According to r²SCAN+rVV10, a CaMg3Cd4Ge8N16(100) slab (P1, no. 1) (against: water) (remark: from the mean of two faces 0.7 eV apart) has a semilocal ionisation energy of 5.61 eV and a semilocal electron affinity of 3.43 eV. According to r²SCAN+rVV10, Ba2TeCl2 (I4/mmm, no. 139) has a formation energy of -2.53 eV/atom. According to r²SCAN, the (001) surface of FeOsAl4 (I41/amd) (no spin) has a work function of 2.90 eV. At the r²SCAN+rVV10 level, NaLiTe (Pnma, no. 62) shows a volume of 24.1 Å³/atom. Experiment gives it a volume of 25.07 Å³/atom (diffraction). At the r²SCAN level, Ni9Zn2SbN3 (P4/mmm, no. 123) shows a formation energy of -0.09 eV/atom. According to r²SCAN, a LiNiSn(001) slab (Pnma, no. 62) (NSP calculation) has a work function of 2.79 eV. According to r²SCAN, TaVSi (Pnma) has a theoretical band gap of 0.00 eV. According to r²SCAN+rVV10, a Bi7Se11(0001) slab (P-3m1, no. 164) has a surface energy of 0.15 J/m2. According to r²SCAN+U+rVV10, CoHPO3·H2O (Ama2, no. 40) has a formation energy of -1.46 eV/atom. At the r²SCAN+rVV10 level, ordered Ga0.5Al0.5Sb (I-42d, no. 122) shows a density of 4.90 g/cm³, an energy above competing phases of 3 meV/atom and a cohesive energy of 3.31 eV/atom. According to r²SCAN, Ba4Sc2Hf2O11 (C2) has a shear modulus of 72 GPa and a Young's modulus of 182 GPa. According to r²SCAN+rVV10, Li14Cu12Te13 (R3) has a theoretical band gap of 1.51 eV. According to r²SCAN+rVV10, (CO2)5(BCl3) (R3, no. 146) has a theoretical least direct gap of 5.66 eV. At the HSE06+D3 level, 2H-SiC (P63mc, no. 186) shows a formation energy of -0.35 eV/atom. Experiment gives SiC (cubic, beta, F-43m) a formation enthalpy of -65.3 kJ/mol (298.15 K). According to r²SCAN, Ni3Ga2Al (P1, no. 1) has a theoretical band gap of 0.00 eV. According to r²SCAN, a La6SnTe7(100) slab (P21, no. 4) (remark: on (100), next to La and Sn) has a barrier to splitting adsorbed H2 in r2SCAN of 0.11 eV, a transition-state energy for splitting H2 in r2SCAN of -0.06 eV and an energy of H2's fragments side by side in r2SCAN of -0.31 eV.